Computed values

β-trilithium tantalate by B1WC => theoretical largest gap near EF 6.107 eV, theoretical highest occupied to lowest unoccupied eigenvalue gap 6.107 eV [measured: smallest direct gap 4.85 eV (diffuse reflectance)]
Pt3AuZn2 (P4/mmm), neutral O interstitial, 24-atom cell by r2SCAN => N(E) within ~0.4 eV of EF 0.339 states/eV per atom
NbAu4 (101) (I4/mmm, #139), t_film = 8.6 Å by PBEsol => theoretical band gap 0.00 eV
Cd4As7P (P1, #1) by PBEsol => mixing energy relative to CdP2 and CdAs2 in the Pna21 structure 8.354 meV atom⁻¹
Cs2GeSb2 (C2/c, #15), In substituting for Ge, 1 out of 6 by PET-OMat-S (machine-learned potential) => substitution energy -0.22 eV
Mg2Cu4Si2S2SbTe5 (P1, #1), near configuration by SevenNet-l3i5+D3(BJ) (machine-learned potential) => pair interaction energy E_int (negative values indicate attraction) -0.054 eV
Ti4Mo3 (C2/m, #12) by PBEsol => N(E) within ~0.2 eV of EF 1.306 states/eV per atom, GH 48.08 GPa, Hill-averaged Young's modulus 131.9 GPa, ν_VRH 0.371, speed of sound (longitudinal, polycrystalline) 5.683 km/s, polycrystalline transverse sound velocity 2.571 km/s
Ti3Nb3Al10 (Cmmm, #65) by r2SCAN => length of lattice vector a 7.832 Å, lattice parameter b 16.64 Å, c-axis length 3.912 Å
Cs2RhF4Cl2 (100) (I4/mmm, #139), t_film = 3.5 Å by WC (remark: doubtful: it includes the strain energy of another functional's geometry) => E_surf 0.20 J/m2
Ba2O (P4/nmm), (100) surface, 12.6 Å film by PBEsol => N(E) within ~0.2 eV of EF 0.934 states/eV per atom
CuPSe (001) (Pnma, #62), t_film = 5.4 Å by r2SCAN => mean NN distance 2.177 Å, z_max − z_min of the slab's atomic positions 4.129 Å, minimum interatomic distance 2.151 Å
Ir4Cu (I4/m, #87) by HSEsol => bulk elastic modulus 362 GPa
BaMgAuGa2 (100) (Imm2, #44), t_film = 11.1 Å by PBEsol => workfunction 3.53 eV
zinc monoxide (001) (Pnma, #62), t_film = 5.2 Å by PET-OMAD-S (machine-learned potential) => E_surf 0.45 J/m2
CoNiAu2Sn8 (I4/mmm) by r2SCAN => N(E) within ~0.4 eV of EF 0.436 states/eV per atom
GaAlO3 (R3c, #161) by TASK => theoretical band gap 5.89 eV [measured: GaAlO3 (alloy, R-3c): band gap 6.45 eV (film, XPS energy-loss onset)]
RbCrSe2 (11-20) (R-3m, #166), t_film = 7.6 Å by PET-OMat-S (machine-learned potential) => E_surf 0.34 J/m2
Y4SiSb2 (I-42d, #122), Bi substituting for Sb, 1 out of 8 by r²SCAN+rVV10 => substitution energy 0.61 eV
TiW3 (010) (Immm, #71), t_film = 6.6 Å by HSEsol => N(E) within ~0.2 eV of EF 0.834 states/eV per atom
V4ZnAlC2 (11-20) (P-6m2, #187), t_film = 7.2 Å by r2SCAN => mean NN distance 2.121 Å, z_max − z_min of the slab's atomic positions 5.852 Å, minimum interatomic distance 1.904 Å
YZr2Zn (110) (P4mm, #99), t_film = 4.6 Å by r2SCAN => workfunction 3.58 eV
CaSnS2 (101) (P4/nmm, #129), t_film = 7.6 Å by HLE17 => theoretical Eg^dir 1.924 eV
neptunium(III) iodide (Cmcm, #63), nanosheet, 1 monolayer by HISS => net spin moment 1.00 μ_B/atom
YAlN2 (P-4m2, #115), Cd substituting for Al, 1 out of 8 by r2SCAN => substitution energy 3.38 eV